First-principles data

According to Tersoff (force field), rhombohedral GeSi13 (#160) (-1% (0001) biaxial strain) has a mean atomic volume of 20 A^3/atom.
Measurements on unstrained InSb (F-43m) find a volume of 33.85 Å³/atom (diffraction). According to PET-OMAD-S (machine-learned potential), beta-tin-type InSb (I-4m2) (+0.5% biaxial strain in the (001) plane) has a mean atomic volume of 27 A^3/atom.
According to r²SCAN, trigonal CdZnSe2 (#156) has a mean atomic volume of 26 A^3/atom.
According to PET-MAD-S 1.6 (machine-learned potential), InLiO (P4/mmm) (at 5 GPa) has a mean atomic volume of 13 A^3/atom.